RPBE gives InGaSSe (R3m) (+3% uniaxial strain along [11-20]) a calculated band gap of 0.75 eV.
DFT (r2SCAN) gives B1 CaS a calculated band gap of 2.76 eV. Experimentally, it has a band gap of 4.41 eV.
GW (G0W0 from PBE) gives CuAu-ordered GaP0.5As0.5 (P-4m2, tetragonal) (+1% uniaxial strain along [001]) a calculated band gap of 1.61 eV. As measured, unstrained GaP0.5As0.5 (alloy, F-43m) has a band gap of 2.0 eV (300 K).
GW (G0W0 from PBE) gives matlockite ClFPb a calculated band gap of 4.78 eV. Experimentally, it has an optical gap of 4.59 eV (single crystal, transmission edge).
DFT (PBEsol) gives AgI (Fm-3m, cubic) a calculated band gap of 0.38 eV. Experimentally, AgI (cubic) has a band gap of 2.8 eV.
HSE06@PBE gives a sheet of Sb2S3 (+1.6% uniaxial strain along a shortest lattice vector, other dimensions held) a calculated band gap of 1.14 eV.
hybrid DFT (HSE06) predicts that GeLi2MoSe6 (R-3, rhombohedral) has a calculated band gap of 0.00 eV.
DFT (PBE) gives ordered AlP0.25As0.75 (Pmm2, orthorhombic) (-1.6% biaxial strain in the (001) plane) a calculated band gap of 1.31 eV.
HSE06@PBE predicts that HfO6PbSr2 (Fm-3m, cubic) (at 3 GPa) has a calculated band gap of 4.48 eV.
DFT (PBE) gives BaNb3O6 (R3m, rhombohedral) a calculated band gap of 0.00 eV.
AM05 gives CdCrMnO4 (C2/c, monoclinic) (+1.8% shear strain between [100] and [010]) a calculated band gap of 0.46 eV.
hybrid DFT (HSE06) predicts that AuBiFN (P3m1, trigonal) has a calculated band gap of 1.32 eV.
vdW-DF-C09 predicts that Au2Bi2Cl2NP (R3m, rhombohedral) (at 1.5 GPa) has a calculated band gap of 0.00 eV.
DFT (PBEsol) gives O4TaW (P-42_1m, tetragonal) (-3% uniaxial strain along [100]) a calculated band gap of 0.00 eV.
GW (G0W0 from LDA) predicts that cubic perovskite CaHfO3 (Pm-3m, cubic) has a calculated band gap of 5.24 eV.
GW (G0W0 from PBE) predicts that rock-salt PbSe has a calculated band gap of 0.73 eV. Experiment gives it a band gap of 0.27 eV (halite).
WC predicts that a free-standing 2D crystal of Cl2ORu has a calculated band gap of 0.00 eV.
GLLB-SC gives O2Si (I4_1/amd, tetragonal) a calculated band gap of 9.61 eV. As measured, O2Si (quartz, P3121) has a band gap of 9.0 eV (approximate).
hybrid DFT (HSE06) gives a sheet of HgGeS2 a calculated band gap of 0.71 eV.
HSE06@PBE predicts that 2H-S2Sn (-0.8% biaxial strain in the (0001) plane) has a calculated band gap of 2.13 eV. In the lab, unstrained S2Sn (hexagonal, P-3m1) shows a band gap of 2.3 eV.
HSEsol gives S8Sn3Ti (R-3m, rhombohedral) a calculated band gap of 1.32 eV.
hybrid DFT (HSE06) gives InN3ScY (Cmmm, orthorhombic) a calculated band gap of 1.64 eV.
DFT (PBE) gives BaHf2O6Sr (P4/mmm, tetragonal) (P4/mmm order with 67% unlike pairs) a calculated band gap of 3.68 eV.
optB88-vdW predicts that MgZnFe2F10 (C2) (remark: not the ground state) has a calculated band gap of 1.06 eV.